Simulation summary

We ran r²SCAN+rVV10 on the (11-22) surface of CdZn2Sn3N6 [P31m] and found that its surface energy per unit area is 1.6 J m-2.
We ran DFT-r2SCAN on monoclinic Be2 Nd2 O5 [C2/c] and found that its crystal density is 6.49 g/cc and its E_hull (compound itself excluded from the hull) is 14 meV per atom.
When cubic Rh3 Ru1 [Pm3̄m] is calculated with DFT-r2SCAN, the net magnetization is 0.0 μ_B/atom.
We ran DFT-r2SCAN on hexagonal B72 Mg35 Nd1 [P6/mmm] and found that its crystal density is 2.82 g/cc and its density of states at the Fermi level is 0.228 per eV per atom.
We ran RPBE on the (010) surface plane of orthorhombic Mg2 Ni1 Zr1 [Cmcm] (slab: large) and found that its H adsorption energy (RPBE) is -0.24 eV, its DFT-RPBE CO adsorption energy is -0.42 eV and its ΔE(*H) − ΔE(*CO) (GGA-RPBE) is 0.17 eV.
We ran DFT-r2SCAN on the (111) surface plane of epsilon-dititanium nitride [P4₂/mnm] and found that its electron work function is 4.2 eV.
We ran DFT-r2SCAN on hexagonal Dy1 In1 Rh1 [P6̄2m] and found that its bulk modulus B0 is 109 GPa.
We ran DFT-r2SCAN on Zr2Co2Ga3Al7 [Pma2] and found that its net magnetization is 0.0 μ_B/atom.
We ran DFT-r2SCAN on triclinic Al2 Ba1 O6 Zr1 [P1̄] and found that its net magnetization is 0.0 μ_B/atom.
When Sc2GeO5 [C2/c] is calculated with DFT-r2SCAN, the shear modulus μ is 67 GPa and the modulus of elasticity is 176 GPa.
We ran r²SCAN+rVV10 on triclinic Ag2 As1 Cu1 O4 [P1] and found that its ΔEf is -0.8 eV/atom.
We ran DFT-r2SCAN on the (011) surface plane of orthorhombic Mo2 O37 Zr34 [Amm2] and found that its surface energy per unit area is 2.0 J m-2.
When orthorhombic Cs1 Hf1 Li1 Se3 [Cmcm] is calculated with r²SCAN+rVV10, the crystal density is 5.78 g/cc, the E_hull (compound itself excluded from the hull) is -1 meV per atom and the E_coh is 4.44 eV/atom.
We ran DFT-r2SCAN on AlB12C6N10 [Amm2] and found that its shear modulus μ is 85 GPa and its modulus of elasticity is 205 GPa.
We ran a hybrid's calculation of manganese's light (HSE06 ΔSCF on r²SCAN+U's structure, scaled to measurement) on hexagonal As2 O6 Sr1 [P6₃/mcm] (ion: Mn2+, site: Sr) and found that its emission energy Eem of Mn²⁺ is 2.29 eV.
When trigonal Hf1 O6 Ti2 [P3̄1m] is calculated with DFT-r2SCAN, the crystal density is 6.24 g/cc, the E_hull (compound itself excluded from the hull) is 36 meV per atom and the E_coh is 7.09 eV/atom.
We ran r²SCAN+rVV10 on ThCd3P2Se2 [R3m] and found that its volume per atom is 27 Å³ per atom.
We ran DFT-r2SCAN on the (211) surface of Ca3Rh4Ge13 [Pm-3n] and found that its surface energy per unit area is 1.0 J m-2.
We ran DFT-r2SCAN on Mo5Re [P21/m] and found that its net magnetization is 0.0 μ_B/atom.
When the (001) surface plane of monoclinic Si14 V5 [C2] is calculated with DFT-r2SCAN, the surface energy per unit area is 0.6 J m-2.
When monoclinic K8 N18 O18 Sc9 Zr18 [Cm] is calculated with DFT-r2SCAN, the crystal density is 5.18 g/cc, the E_hull (compound itself excluded from the hull) is 45 meV per atom, the E_coh is 6.46 eV/atom and the density of states at the Fermi level is 0.15 per eV per atom.
We ran DFT-r2SCAN on the (010) surface plane of triclinic Cu2 Mo4 O13 [P1̄] and found that its surface energy per unit area is 0.2 J m-2.
We ran r²SCAN+rVV10 on the (210) surface plane of cubic Cu1 Pt6 Te1 [Fm3̄m] and found that its surface energy per unit area is 1.2 J m-2.
When hexagonal B4 Cl1 Sc3 [P6̄m2] is calculated with DFT-r2SCAN, the ΔEf is -1.1 eV/atom.